DFT results

DFT-HSE06 predicts that chalcopyrite AgInSe2 (I-42d) has a calculated energy gap of 1.0 eV. Experiment gives it a band gap of 1.2 eV (powder, optical band gap).
TPSS gives ScTaP2 (#123) a calculated energy gap of 0.0 eV.
HSE06+D3 predicts that La2SiBr2 (R-3m) has a calculated energy gap of 0.7 eV.
DFT-r2SCAN gives Zr7C3N4 (#166) (uniaxial strain ε = -1% along [11-20]) a calculated energy gap of 0.0 eV.
AM05 predicts that CoNiAl2 (#225) (using the NiAgAl2 cell parameters) has a calculated energy gap of 0.0 eV.
DFT-HSE06 gives Ca3Ir2O6 (#167) (using the Ca3Co2O6 cell parameters) a calculated energy gap of 1.4 eV.
DFT-PBEsol predicts that InTaO4 (C2) has a calculated energy gap of 3.4 eV.
DFT-HSE06 gives Zr2PdCu3Al2 (#156) a calculated energy gap of 0.0 eV.
DFT-HSE06 gives Ca3GeO5 (#215) ((001) in-plane biaxial strain of -1.5%) a calculated energy gap of 4.1 eV.
BEEF-vdW predicts that YCoGa5 (#123) (using the UCoGa5 cell parameters) has a calculated energy gap of 0.0 eV. Experiment gives unstrained YCoGa5 (P4/mmm) a band gap of 0 eV (a metal, no gap).
MS1 predicts that W4GaTe4Se4 (#216) has a calculated energy gap of 0.0 eV.
DFT-HSE06 predicts that U3O8 (#65) ((010) in-plane biaxial strain of +2.25%, no out-of-plane cell relaxation) (remark: doubtful) has a calculated energy gap of 2.8 eV. When U3O8 (Amm2) is measured, the band gap is 1.89 eV (film, UV-vis spectroscopy).